Simulation summary

## alpha-lead fluoride
r2SCAN meta-GGA results
mean atomic volume: 15.9 Å³ per atom
observed: volume 16.01 Å³/atom (diffraction)

## 1T-HfS2 (space group P-3m1)
r2SCAN+D3(BJ)-ATM results
mean atomic volume: 22.6 Å³ per atom

## MoW2N6 (space group C222), at 1 GPa
optB88-vdW results
mean atomic volume: 20.8 Å³ per atom

## Pd2P4S11O (space group P2)
r2SCANh results
mean atomic volume: 21.5 Å³ per atom

## Ta2WSiC4 (space group P3m1, trigonal)
HSEsol results
mean atomic volume: 12.6 Å³ per atom

## Fe3Ga intermetallic (space group Immm, orthorhombic)
PET-OMat-S (machine-learned potential) results
mean atomic volume: 12.2 Å³ per atom
observed: Fe3Ga (Pm-3m): volume 12.67 Å³/atom (diffraction)

## calcium copper arsenide (CaCuAs) (space group P4/nmm, tetragonal)
DFT-LDA results
mean atomic volume: 18.2 Å³ per atom

## Mn2PtGe (space group P4/mmm), -3.6% uniaxial strain along [100]
r2SCAN meta-GGA results
mean atomic volume: 14.8 Å³ per atom

## Cu2CdGeSe3Te (space group Cm, monoclinic), [010] axis strained uniaxially by +0.5%
HSE06 hybrid DFT results
mean atomic volume: 24.8 Å³ per atom

## AuIn2 intermetallic (space group I4/mcm, tetragonal)
DFT (PBEsol) results
mean atomic volume: 21.7 Å³ per atom
observed: AuIn2 (Fm-3m): volume 22.91 Å³/atom (diffraction)

## magnesium bismuth oxide (MgBi2O6) (space group P-31m, trigonal)
vdW-DF-C09 results
mean atomic volume: 13.2 Å³ per atom

## titanium oxide (Ti4O) (space group Pm-3m, cubic)
WC results
mean atomic volume: 14.0 Å³ per atom

## InPS3Se (space group P1, triclinic)
r2SCAN meta-GGA results
mean atomic volume: 26.0 Å³ per atom

## Ca2CuBi (space group Immm)
r2SCAN meta-GGA results
mean atomic volume: 26.5 Å³ per atom

## zinc aluminum tin nitride (ZnAl6SnN8) (space group P-42m, tetragonal)
DFT (PBEsol) results
mean atomic volume: 11.2 Å³ per atom

## CaMgS2O8 (space group P-3m1, trigonal)
r2SCAN meta-GGA results
mean atomic volume: 12.3 Å³ per atom

## cubic dicalcium silicide
DFT-LDA results
mean atomic volume: 28.8 Å³ per atom

## Ru5Ni intermetallic (space group P-6m2, hexagonal), at p = 20 GPa
r2SCAN+rVV10 results
mean atomic volume: 12.3 Å³ per atom

## YCuZn5 intermetallic (space group P4/mmm, tetragonal)
HSE06 hybrid DFT results
mean atomic volume: 17.9 Å³ per atom

## Li2CrOF5 (space group Cm)
r2SCAN meta-GGA results
mean atomic volume: 11.1 Å³ per atom

## tin hafnium oxide (SnHfO3) (space group R3m, rhombohedral), under biaxial strain of -4.5% in the (0001) plane
DFT-LDA results
mean atomic volume: 13.2 Å³ per atom

## BSb (space group F-43m)
DFT (PBEsol) results
mean atomic volume: 17.9 Å³ per atom

## Mg2SiO4 (magnesium orthosilicate) (space group I-42d, tetragonal), at p = 1.5 GPa
rigid-ion Morse (force field) results
mean atomic volume: 11.5 Å³ per atom
observed: Mg2SiO4 (Pnma) at ambient pressure: volume 10.34 Å³/atom (diffraction)

## indium gallium arsenide (In3GaAs4) (space group Pmm2, orthorhombic)
PBEsol+D3(BJ) results
mean atomic volume: 26.0 Å³ per atom